DFT results

hexagonal cadmium monosulfide, under an applied pressure of 3 GPa | DFT (PBEsol) | volume 23.8 Å³ per atom [experiment: CdS (P63mc) at ambient pressure: volume = 25.12 Å³/atom (diffraction)]
CuYTe2 (space group R3m, no. 160) | HSE06+D3(BJ) | volume 30.7 Å³ per atom